Calculated properties

In experiments on unstrained Ga2O3 (C2/m), the volume is 10.44 Å³/atom (273 K, diffraction).
Task: estimate the GFN1-xTB (tight binding) result for α-Ga2O3 (uniaxially strained by -2.4% along [11-20]).
Answer: volume 10.4 Å³ per atom